DFT (PBEsol) predicts that Ti2SSeTe2 [P3m1] (remark: doubtful: it includes the strain energy of another functional's geometry) has a heat of formation of -0.82 eV/atom.
DFT (r2SCAN) gives InGa2AlSb4 [Amm2] an a-axis lattice constant of 4.420 Å, a b lattice parameter of 8.835 Å, a c of 12.51 Å, a ρ$_{calc}$ of 5.222 g/cm³, an average nearest-neighbor distance of 2.682 Å and an average distance from Sb to its 4 nearest neighbors of 2.708 Å.
DFT (r2SCAN) predicts that hexagonal La-Pt-Zn compound LaPt$_{4}$Zn [P-6m2, hexagonal] has a ρλ product along [001] of 10.99 10⁻¹⁶ Ω m².
HSEsol predicts that monoclinic Li$_{3}$AgIn$_{2}$Cl$_{6}$ (lithium silver indium chloride) [C2, monoclinic] has a calculated bandgap of 3.53 eV.
DFT (PBEsol) predicts that monoclinic MgAu$_{2}$SnSSe$_{3}$ [Cm, monoclinic] has a heat of formation of -0.36 eV/atom.
DFT (PBEsol) gives trigonal Sn$_{4}$Pb$_{2}$SeTe$_{5}$ [P3m1, trigonal] a softest optical mode frequency at q = 0 (negative if unstable) of 29.82 cm-1.
DFT (PBEsol) predicts that W2InGaO8 [Imm2] (at 1.5 GPa) has a mean atomic volume of 11.3 A^3/atom.
DFT (PBEsol) gives tetragonal Mg-Mn-Ti compound Mg$_{2}$Mn$_{2}$Ti [I4/mmm, tetragonal] (remark: doubtful) an elastic stiffness c13 of 46.52 GPa, an elastic stiffness c33 of 98.98 GPa, an elastic stiffness c44 of 64.17 GPa, a maximum site-projected spin moment of 2.154 μ_B, a polycrystalline Poisson's ratio ν (Hill average) of 0.208 and a polycrystalline longitudinal sound velocity of 5.803 km s⁻¹.
DFT (PBEsol) predicts that orthorhombic Ba-Ca-Ag-Sn compound BaCaAg$_{2}$Sn$_{2}$ [Imm2, orthorhombic] ((100)-plane biaxial strain: -1.5%) has a softest optical mode frequency at q = 0 (negative if unstable) of 53.13 cm-1.
hybrid DFT (HSE06) predicts that tetragonal Ru-Co-Al compound RuCo$_{3}$Al$_{4}$ [P4/mmm, tetragonal] has a mean atomic volume of 11.7 A^3/atom.
DFT (PBEsol) predicts that monoclinic Cd$_{2}$Mg$_{4}$S$_{5}$O [Cm, monoclinic] has a bulk modulus of 62 GPa.
DFT (PBEsol) gives WZnAl2 [I-4m2] (+1% biaxial strain in the (001) plane) (remark: without LO-TO splitting) a maximum zone-center phonon frequency (no LO-TO splitting) of 345 cm-1.
MACE-MPA-0 (machine-learned potential) predicts that tetragonal Ti$_{2}$VIr$_{2}$CuGa$_{2}$ [P-4m2, tetragonal] has a polycrystalline shear modulus in the Voigt-Reuss-Hill approximation of 72.36 GPa, a Young's modulus (Voigt–Reuss–Hill average) of 192.5 GPa, an elastic stiffness c11 of 303.8 GPa, an elastic stiffness c12 of 99.72 GPa, an elastic stiffness c13 of 163.6 GPa and an elastic stiffness c33 of 237.3 GPa.
HSE06+D3 gives trigonal HfW$_{2}$O$_{8}$ (hafnium tungsten oxide) [P-3m1, trigonal] a softest optical mode frequency at q = 0 (negative if unstable) of 47.76 cm-1.
DFT (r2SCAN) predicts that orthorhombic BaSrZnF$_{6}$ (barium strontium zinc fluoride) [Imm2, orthorhombic] (remark: without LO-TO splitting) has a maximum zone-center phonon frequency (no LO-TO splitting) of 392 cm-1.
PET-OMat-S (machine-learned potential) gives C15 TaCr$_{2}$ a mean atomic volume of 13.9 A^3/atom. Experiment gives TaCr2 (P63/mmc) a volume of 14.11 Å³/atom (diffraction).
hybrid DFT (HSE06) gives cubic Sc-Fe-Au compound ScFe$_{4}$Au [F-43m, cubic] a heat of formation of -0.14 eV/atom.
DFT (PBEsol) predicts that Sn7Ge3PbSi [P3m1] (at 4.5 GPa) (remark: without LO-TO splitting) has a maximum zone-center phonon frequency (no LO-TO splitting) of 337 cm-1.
HSE12+SOC gives trigonal TaPt$_{2}$SSe$_{5}$ [P3m1, trigonal] ((0001)-plane biaxial strain: -1.6%) a N(E) within ~0.2 eV of E$_{F}$ of 0.178 states/eV per atom.
optB88-vdW predicts that orthorhombic W-Ir-Ru compound W$_{2}$IrRu [Cmmm, orthorhombic] has a heat of formation of -0.13 eV/atom.
DFT (r2SCAN) gives tetragonal Zr-Pt-Cu compound ZrPt$_{2}$Cu [I4/mmm, tetragonal] (at the lattice parameters of TiPt$_{2}$Cu) (remark: without LO-TO splitting) a maximum zone-center phonon frequency (no LO-TO splitting) of 248 cm-1.
hybrid DFT (HSE06) gives Ti2MoSi [Ama2] a N(E) within ~0.2 eV of E$_{F}$ of 0.730 states/eV per atom.
DFT (r2SCAN) gives tetragonal GaAl$_{2}$P$_{2}$As [I-4m2, tetragonal] ((001)-plane biaxial strain: +1.5%) a mean atomic volume of 21.5 A^3/atom.
PET-OMat-S (machine-learned potential) predicts that Mg2Zn3CdS2Se4 [P1] (-4.5% biaxial strain in the (100) plane) has a mean atomic volume of 23.0 A^3/atom.